First-principles data

[GGA-PBEsol] CaBrCl in P2/m, monoclinic, -2.4% biaxial strain parallel to (001): electron effective mass = 0.69 m₀
[PET-OMat-S (machine-learned potential)] Ga3As2Sb in C2221, orthorhombic: V/N = 26 A^3/atom
[EAM (force field)] FeAg3 in Pm-3m, cubic (remark: not the ground state; without LO-TO splitting): highest Γ-point phonon frequency = 205 cm-1
[r2SCAN meta-GGA] Ga3AlP3As in Cm, +2% biaxial strain in the (001) plane (remark: doubtful): electron effective mass = 0.24 m₀
[PET-OMAD-S (machine-learned potential)] C11b HfPd2, +2.4% biaxial strain parallel to (001) (remark: without LO-TO splitting): highest Γ-point phonon frequency = 191 cm-1
[GGA-PBE] WMo6 in R-3, rhombohedral, -3% biaxial strain parallel to (0001): mean density of states in a window of roughly ±0.2 eV centred on EF = 0.595 states/eV per atom
[MACE-MPA-0 (machine-learned potential)] Y2GeSiO7 in Cm, monoclinic, -1.5% [001] uniaxial strain: E_strained − E_unstrained = 1.023 meV/atom, σ (uniaxial, tension positive) = -1.548 GPa
[PBE+U] MnBPO5 in P3121, trigonal: cell length a = 6.423 Å, c lattice constant = 6.886 Å
[SevenNet-0 (machine-learned potential)] LaYSc2O6 in R32, rhombohedral: min. optical phonon freq. at Γ (imag. as negative) = -153.5 cm-1
[DFT-LDA] NaAsTe2 in P4/mbm, tetragonal: mean density of states in a window of roughly ±0.2 eV centred on EF = 0.777 states/eV per atom
[GGA-PBEsol] ScAlN2 in C2/m: crystal density = 4.231 g cm⁻³, mean NN distance = 2.047 Å, cell length a = 10.05 Å, length of lattice vector b = 3.048 Å, c lattice constant = 8.467 Å, β angle of the conventional unit cell = 114.8 degrees
[PBEsol+D3] InGaAl2N4 in P3m1, trigonal: electron effective mass = 0.20 m₀
[GGA-PBEsol] LaCaAlTiO6 in F-43m, cubic: V/N = 11 A^3/atom
[rev-vdW-DF2] Ti2SiTe6 in C2/m, -2% biaxial strain in the (001) plane: V/N = 27 A^3/atom
[vdW-DF-cx] ordered TiCl1.5I1.5 in Pm, monoclinic, uniaxial [010] strain of +2.25%, laterally clamped: magnetic moment per atom = 0.0 μB/atom
[HSE06 hybrid DFT] BiAsSeTe2 in R3m, on the lattice of BiSbSeTe2: calculated band gap Eg = 0.3 eV
[GGA-PBEsol] La2TiNiO6 in P4/mmm, tetragonal: mean density of states in a window of roughly ±0.2 eV centred on EF = 0.182 states/eV per atom, degree of spin polarisation around EF = 5.61 %
[GGA-PBEsol] rock-salt ZrN in Fm-3m: cell length a = 4.544 Å, crystal density = 7.449 g cm⁻³, mean NN distance = 2.272 Å [lab value: a = 4.56 Å (cubic, 298 K), density = 7.3 g/cm³ (cubic, 293 K)]
[GGA-PBE] Hg6TeS2Se3 in Cm, monoclinic: mean density of states in a window of roughly ±0.4 eV centred on EF = 0.072 states/eV per atom
[PET-OMAD-S (machine-learned potential)] NiAs-type NiBi, -2% [0001] uniaxial strain: V/N = 19 A^3/atom
[HSEsol] rock-salt YN in Fm-3m, cubic: calculated min. direct gap = 1.532 eV [lab value: smallest direct gap = 1.45 eV (powder, optical absorption edge)]
[GGA-PBEsol] InSn in Pm-3m: mean density of states in a window of roughly ±0.2 eV centred on EF = 0.511 states/eV per atom, average Fermi velocity = 13.34 10⁵ m/s, relative energy E_rel (reference: C222 structure) = -6.74 meV/atom
[GGA-PBEsol] NiAs-type CrSb, non-spin-polarized: mean density of states in a window of roughly ±0.4 eV centred on EF = 1.229 states/eV per atom
[mBJ] InSc5GaN7 in Cm, monoclinic: directionally averaged hole effective mass (harmonic mean) = 0.897 m₀